Simulation summary

Ba2MgH6 (111) surface in #225, film thickness 13.8 Å by DFT-HSE06 => calculated VBM–CBM gap 3.6 eV
ordered Sn0.8Ge0.2Te (100) surface in #79, film thickness 19.7 Å by DFT-r2SCAN => calculated VBM–CBM gap 0.8 eV
Ca4Al2N, (110) film, about 8 Å thick (on the ordered crystal's own axes) by DFT-PBEsol => calculated VBM–CBM gap 0.0 eV
magnesium germanium nitride (MgGeN2) in #14 by HSE12 => calculated VBM–CBM gap 4.3 eV [measured: MgGeN2 (Pna21): band gap 4.28 eV (film, optical transmittance)]